DFT results

crystal	symmetry	theory	result	lab value
YRh3Sn2	P6mm	DFT (r2SCAN)	yttrium 4d occupation number per atom 1.8; yttrium 4d band centre (filled states only, Fermi level at zero) -2.71 eV; rhodium 4d occupation number per atom 8.5; rhodium 4d band centre (filled states only, Fermi level at zero) -2.54 eV; tin 5s occupation number per atom 1.3; tin 5s band centre (filled states only, Fermi level at zero) -8.28 eV	-
NiInPuO6	P-31c	r²SCAN+U	atomic volume 12.2 Å3/atom	-
BaMg2In	P4/nmm	DFT (r2SCAN)	EFG V_zz (Ba) 6.70 ×10²¹ V/m²; η_Q(Ba) 0.00; magnitude of the Ba quadrupole coupling constant 38.2 MHz; frequency of the uppermost Ba NQR line 19.1 MHz; EFG V_zz (In) 1.88 ×10²¹ V/m²; η_Q(In) 0.00	-
NpSe4Br6	P-1	r²SCAN+rVV10	ΔH_f -0.79 eV per atom	-
Na3Sb(BO3)(PO4)	P2_1/m	DFT (r2SCAN)	phosphorus 3p occupation number per atom 1.1; DOS-weighted average of E − E_VBM over occupied P 3p states -5.74 eV; oxygen 2p occupation number per atom 5.1; DOS-weighted average of E − E_VBM over occupied O 2p states -3.32 eV	-
PbCdI2Br2	C2/m	r²SCAN+rVV10	ΔH_f -0.86 eV per atom	-
CoVTe2	Cmce	r²SCAN+rVV10	Co–Co nearest-neighbor distance 2.41 Å; minimum Co–Te interatomic distance 2.50 Å; minimum Co–V interatomic distance 2.58 Å	-
Y3In	I4/mmm	DFT (r2SCAN)	minimum Y–In interatomic distance 3.41 Å; Y–Y nearest-neighbor distance 3.41 Å	-
CaSc2AlO	P4/mmm	DFT (r2SCAN)	stiffness coefficient c11 163 GPa; stiffness coefficient c12 74.0 GPa; stiffness coefficient c13 37.0 GPa; stiffness coefficient c33 170 GPa; stiffness coefficient c44 64.8 GPa; stiffness coefficient c66 79.1 GPa	-
HfRuAl	Cmcm	DFT (r2SCAN)	EFG V_zz (Hf) 17.8 ×10²¹ V/m²; η_Q(Hf) 0.24; magnitude of the Hf quadrupole coupling constant 1448 MHz; frequency of the uppermost Hf NQR line 309 MHz; EFG V_zz (Ru) -3.37 ×10²¹ V/m²; η_Q(Ru) 0.07	-
CaNiIn	Pnma	DFT (r2SCAN)	ρλ figure of merit along the worst transport axis 21.5 ×10⁻¹⁶ Ω m²	-
Sc4MnZn3	P4/mmm	DFT (r2SCAN)	ΔH_f -0.31 eV per atom	-
Sc2Ni3CuSi4	P-4m2	DFT (r2SCAN)	ΔH_f -0.74 eV per atom	-
CaSn2S4	Ama2	r²SCAN+rVV10 shifted to the HSE06 gap	theoretical offset of the absorption onset above the band gap 0.46 eV; direct absorption onset at α = 10 μm⁻¹ 2.43 eV; 589 nm absorption coefficient due to k-conserving transitions 0.00 per μm; maximum theoretical PV efficiency for a 0.5-micrometer-thick absorber (direct absorption only) 11.7 %	-
ThCr2Si2-type BaRu2As2	-	hybrid DFT (HSE06)	theoretical band gap E_g 0.00 eV	band gap = 0 eV (a metal, no gap)
NASICON-type Na4Hf2Ge3O12	-	DFT (r2SCAN)	mean Bader charge on sodium atoms 0.90 e; mean Bader charge on hafnium atoms 2.77 e; mean Bader charge on germanium atoms 2.48 e; mean Bader charge on oxygen atoms -1.38 e	-